Simulation summary

formula	space group	system	theory	remark	atomic volume [A^3/atom]	expt.
M'-TaLuO$_{4}$	-	-	MACE-MPA-0 (machine-learned potential)	doubtful: it relaxed to a cell whose proportions differ from the given one's by over 8%	12.6	volume = 11.92 Å³/atom (diffraction)
AlNiCoTa	F$\bar{4}$3m, No. 216	-	r2SCAN	doubtful: a missing or small moment may come from starting with too little spin, or none	12.9	-
ZnPbSe$_{2}$	I$\bar{4}$2d, No. 122	-	PBEsol	doubtful: it relaxed to a cell whose proportions differ from the given one's by over 8%	25.6	-
LaNiO2	P4/mmm	at 15 GPa	HSEsol	-	11.8	-
MgCa$_{4}$Se$_{5}$	R$\bar{3}$m, No. 166	-	MACE-MPA-0 (machine-learned potential)	-	25.4	-
AlCuPtSc	F$\bar{4}$3m, No. 216	-	PBEsol	-	15.1	-
WSn2S4Se2	C2/m	-	rVV10	-	23.5	-
MgPb$_{2}$Se$_{3}$	Immm, No. 71	+2% biaxial strain in the (001) plane	LDA	-	25.9	-
Co$_{3}$Cr	Pmmn, No. 59	-	PBEsol	doubtful	10.2	-
SnMgPAs	I2$_{1}$2$_{1}$2$_{1}$, No. 24	-	TPSS	-	26.8	-
InScSe$_{2}$	R3m, No. 160	-	PBEsol	-	24.3	-
BiTe	Fm$\bar{3}$m, No. 225	-	r2SCAN+D3(BJ)	-	33.1	volume = 33.85 Å³/atom (diffraction)
PbBaTe$_{2}$	P4/mmm, No. 123	-	vdW-DF-C09	-	38.3	-
hR24-WB$_{3}$	-	-	PBEsol	-	9.1	-
WNbCr$_{2}$N$_{4}$	P3m1, No. 156	-0.8% biaxial strain in the (0001) plane	PET-OMat-S (machine-learned potential)	-	11.5	-
NiBaF$_{6}$	R$\bar{3}$m, No. 166	+4.5% biaxial strain in the (0001) plane	SevenNet-l3i5 (machine-learned potential)	-	15.0	-
ordered Sc$_{0.6}$Ga$_{0.4}$N	I$\bar{4}$m2, No. 119	-	HSE06	-	13.2	-
YNb2Al4	I4/mmm	-	optB88-vdW	-	18.6	-
PdSr$_{2}$H$_{4}$	I4/mmm, No. 139	-	SCAN+rVV10	-	14.7	-
PdGaAu$_{2}$Zr$_{8}$	P422, No. 89	-	r2SCAN	-	20.8	-
rhombohedral graphite (C)	R$\bar{3}$m, No. 166	+2% uniaxial strain along [0001]	LDA	-	8.8	unstrained C (R-3m): volume = 8.74 Å³/atom (diffraction)
Ta$_{5}$Ti$_{2}$	R$\bar{3}$m, No. 166	+2% uniaxial strain along [11-20]	PET-MAD-S 1.6 (machine-learned potential)	-	17.9	-
Zn4Ag4Bi3Sb	I4mm	-	PET-OMAD-S (machine-learned potential)	-	20.5	-
MoVF$_{6}$	I4/mmm, No. 139	-	CHGNet 0.3.0 (machine-learned potential)	-	16.8	-